Calculated properties

At the DFT (PBE) level, monoclinic ordered Ge0.75Si0.25 (space group Cm) shows a volume of 22.9 Å³/atom.
According to GFN1-xTB (tight binding), InP (indium(III) phosphide) (+2.4% biaxial strain in the (001) plane, other dimensions held) (remark: without LO-TO splitting) has a highest zone-center phonon of 307 cm-1. As measured, unstrained InP (zinc blende, F-43m) has a highest zone-centre phonon of 302 cm⁻¹ (confocal micro-Raman).
At the GFN1-xTB (tight binding) level, rutile (titania) (-2% uniaxial strain along [100]) shows a volume of 9.2 Å³/atom. Experiment gives unstrained TiO2 (P42/mnm) a volume of 10.41 Å³/atom (diffraction).
According to DFT (PBE), hexagonal Sn5V3Ti3 (space group P63/mmc) has a largest spin moment on one atom of 1.360 μB.
At the PET-OMat-S (machine-learned potential) level, monoclinic In2Si2O7 (indium pyrosilicate) (space group C2/m) (-2.4% uniaxial strain along [100]) shows an energy relative to the unstrained cell of 4.148 meV/atom and a uniaxial stress, positive in tension of -4.397 GPa.
According to DFT-LDA, InGaAl2O6 (space group R3) (-3.6% biaxial strain in the (0001) plane) has an electron effective mass of 0.36 m_e.
According to DFT (PBEsol), trigonal ZnCd4MgS6 (space group P3m1) (+2.4% biaxial strain in the (10-10) plane) has a hole mass (harmonic mean over directions) of 0.436 m_e, an energy relative to the unstrained cell of 6.958 meV/atom and a mean in-plane stress, positive in tension of 2.094 GPa.
At the DFT (PBEsol) level, orthorhombic HfGeO4 (hafnium germanate) (space group Cmmm) shows a formation energy of -2.65 eV/atom.
At the DFT (PBEsol) level, RhCu3 (space group Cmmm) (-0.75% biaxial strain in the (001) plane) shows a lattice constant a of 5.168 Å, a lattice constant b of 7.087 Å, a lattice constant c of 2.611 Å, a density of 10.19 g/cm³, a mean distance to the nearest neighbour of 2.552 Å and a shortest distance from Rh to its first shell of neighbours of 2.552 Å.
At the r²SCAN+rVV10 level, orthorhombic ordered Hf0.5Ti0.5WSi2 (space group Pmm2) (at 10 GPa) shows a density of states within about 0.2 eV of the Fermi level of 0.349 states/eV per atom.
According to r2SCAN meta-GGA, orthorhombic ordered CuAl0.5Ga0.5O2 (space group Imm2) (remark: doubtful) has a hole mass (harmonic mean over directions) of 4.181 m_e.
According to rev-vdW-DF2, trigonal YGe2SbTe5 (space group P3m1) has a formation energy of -0.47 eV/atom.
According to optB88-vdW, trigonal Mo2WN3 (space group P-3m1) has a density of states within about 0.4 eV of the Fermi level of 0.459 states/eV per atom.
According to rev-vdW-DF2, cubic perovskite TaSrO3 (space group Pm-3m) (remark: without LO-TO splitting) has a highest zone-center phonon of 610 cm-1.
According to DFT (PBE), LuIn2AlO6 (space group R3) (remark: doubtful) has a hole mass (harmonic mean over directions) of 2.752 m_e.
At the SevenNet-l3i5 (machine-learned potential) level, PtNi3Ge4 (space group Pm) shows a shear modulus (Hill average) of 37.38 GPa and a Young's modulus (Hill average) of 103.0 GPa.
At the PBE+D3 level, rhombohedral Al2In2O3S3 (space group R3) shows a calculated band gap of 0.00 eV.
According to revPBE+D3(BJ), rutile GeO2 (space group P42/mnm) (at 5 GPa) has a calculated band gap of 1.40 eV. Experimentally, GeO2 (rutile, P42/mnm) at ambient pressure has a band gap of 4.68 eV (10 K, optical absorption).
At the DFT (PBE) level, cubic FeSn2H6 (space group Fm-3m) (remark: doubtful: the cell is unstable against strain in DFT) shows an elastic constant C11 of 77.64 GPa, an elastic constant C12 of 16.68 GPa and an elastic constant C44 of -10.18 GPa.
According to GFN1-xTB (tight binding), zinc-blende AlP (space group F-43m) (+0.8% biaxial strain in the (110) plane) has an energy relative to the unstrained cell of 1.155 meV/atom and a mean in-plane stress, positive in tension of 1.050 GPa.
According to DFT (PBE), TmHo2Fe3Al8 (space group Immm) has a formation energy of -0.38 eV/atom.
According to PBEsol0, trigonal ordered Sn0.5Si0.5C (space group P3m1) has a calculated smallest direct gap of 4.774 eV.
According to DFT (PBEsol), cubic SnSe2O6 (space group Pa-3) (-0.75% uniaxial strain along [001]) has a volume of 15.5 Å³/atom.
According to rev-vdW-DF2, monoclinic PdHfSe4 (space group P2/m) (+1% biaxial strain in the (100) plane) has a longest distance from Hf to its first shell of neighbours of 2.682 Å and a strain normal to the (100) plane of -1.156 %.
At the PET-OMat-S (machine-learned potential) level, monoclinic PdAgCo2 (space group P2/m) shows a lowest optical phonon at the zone centre (negative if imaginary) of -36.35 cm⁻¹.
At the MS2 level, a nanosheet of InSe (indium(II) selenide) shows a hole mass (harmonic mean over directions) of 4.015 m_e.
According to DFT (PBE), a sheet of HfZrBi2Br2 has a formation energy of -0.61 eV/atom.
At the optB88-vdW level, high-temperature clinoenstatite (MgSiO3) (space group C2/c) shows a formation energy of -3.09 eV/atom. When MgSiO3 (enstatite, Pbca) is measured, the formation enthalpy is -1550 kJ/mol (298 K).
At the r²SCAN+D3(BJ) level, trigonal Al2NAs (space group P3m1) (remark: doubtful: it includes the strain energy of another functional's geometry) shows a formation energy of -0.64 eV/atom.
According to HSEsol, a sheet of AgGaSSe (on the lattice of InGaSSe) (remark: doubtful: this k-mesh is coarse for a metal) has a work function of 5.59 eV.
At the r²SCAN+rVV10 level, monoclinic ordered SnS1.5Se0.5 (space group Pm) (+3% biaxial strain in the (100) plane) (remark: doubtful) shows an electron effective mass of 0.41 m_e.
At the HSE06 hybrid DFT level, orthorhombic ordered GeTe0.5Se0.5 (space group Pmc21) (+1.2% biaxial strain in the (001) plane) shows a calculated smallest direct gap of 1.055 eV.